Calculated properties

Compound	Space group	Case	Method	Remark	Result	experiment
MgRh2NiC	P4/mmm	-2.4% biaxial strain in the (110) plane	HISS	without LO-TO splitting	highest-frequency Γ mode without LO–TO splitting 580 1/cm	-
Ag₈B₃C	Pm-3m, #221	-	mBEEF	-	atomic volume 14 Å³/atom	-
Mo2ZrS3Te3	P3m1	-	hybrid DFT (HSE06)	-	computed band gap 0.0 eV	-
AlGa₂AuSb₄	C2/m, #12	-	hybrid DFT (HSE06)	-	E_form 0.0 eV per atom	-
AuSeCl	P-1, #2	-	optPBE-vdW	-	shear modulus (VRH average) 7.78 GPa; isotropic Young's modulus in the Voigt–Reuss–Hill (VRH) scheme 20.41 GPa; Hill-averaged Poisson ratio 0.311	-
cubic perovskite strontium ferrate(IV)	Pm-3m, #221	under biaxial strain of -1.5% in the (110) plane	DFT (r2SCAN)	without LO-TO splitting	highest-frequency Γ mode without LO–TO splitting 579 1/cm	unstrained SrFeO3 (cubic perovskite, Pm-3m): highest zone-centre phonon = 559 cm⁻¹ (300 K, far-infrared ellipsometry)
Pt₃CaB₂	P6/mmm, #191	-	DFT (PBEsol)	without LO-TO splitting	highest-frequency Γ mode without LO–TO splitting 574 1/cm	-
GaIn3As3Sb	Cm	-	WC	-	E_form -0.2 eV per atom	-
BiOsBa₂O₆	R-3, #148	external pressure of 1.5 GPa	r²SCAN+rVV10	not the ground state	computed band gap 1.0 eV	-
Mn₃VNb₂	P4/mmm, #123	+3% biaxial strain in (110), no Poisson relaxation	SOGGA	-	density of states within about 0.2 eV of the Fermi energy 0.407 states/eV per atom; strain energy per atom 37.21 meV atom⁻¹; direction-averaged in-plane stress σ_ip (positive for tension) 14.63 GPa	-
CdFrCl₃	Pm-3m, #221	-	DFT (PBEsol)	-	B_0 36 GPa	-
AlCu₂Nb	P4mm, #99	-	MACE-MPA-0 (machine-learned potential)	-	lowest zone-center optical phonon frequency (negative if imaginary) 136.9 1/cm	-
TlTeS	P1	-	DFT (PBEsol)	-	isotropic aggregate V_S 1.306 km/s; elastic-constant Debye temperature T_D 140.8 K	-
Cd₂CaCs₂S₄	C2/m, #12	ε_[100] = +2.4%, uniaxial	DFT (PBEsol)	-	strain energy per atom 1.934 meV atom⁻¹; tension-positive uniaxial stress 0.901 GPa	-
FeNbAs	F-43m, #216	-	DFT (r2SCAN)	-	lowest zone-center optical phonon frequency (negative if imaginary) 231.3 1/cm; κ_l,avg (300 K) 40.19 W/m-K; Tr(κ_L)/3 at 300 K with zero isotopic mass variance 40.41 W/m-K	-
In₃Al₃Fe₄Mn₂	I4/mmm, #139	-	DFT (LDA)	doubtful: it includes the strain energy of another functional's geometry	E_form 0.1 eV per atom	-
Au₃N (gold(I) nitride)	Pm-3m, #221	-	SCAN	-	electron band mass 0.32 m_0	-
TaAgAl	Imma	-	DFT (PBEsol)	-	atomic volume 16 Å³/atom	-
SnIn₃AgAu	Pmm2, #25	-	DFT (PBEsol)	-	density of states within about 0.2 eV of the Fermi energy 0.362 states/eV per atom	-
beta-silver cadmium iodide	I-42m, #121	-	DFT (PBEsol)	-	lowest zone-center optical phonon frequency (negative if imaginary) 32.31 1/cm	-
SnO₂ (tin dioxide)	Pnma, #62	-	DFT (r2SCAN)	without LO-TO splitting	highest-frequency Γ mode without LO–TO splitting 760 1/cm	SnO2 (rutile, P42/mnm): highest zone-centre phonon = 776 cm⁻¹ (B2g Raman)
Zn₂CdMgBa₂Se₆	C2/m, #12	-	SOGGA	doubtful	hole effective mass m_h* harmonically averaged over directions 0.437 m_0	-
In₃RuBa	Pm-3m, #221	-	SevenNet-0 (machine-learned potential)	without LO-TO splitting	highest-frequency Γ mode without LO–TO splitting 217 1/cm	-
InBSb₂	C222, #21	-	DFT (PBEsol)	-	density of states within about 0.2 eV of the Fermi energy 0.453 states/eV per atom; average v_F 8.178 10⁵ m/s	-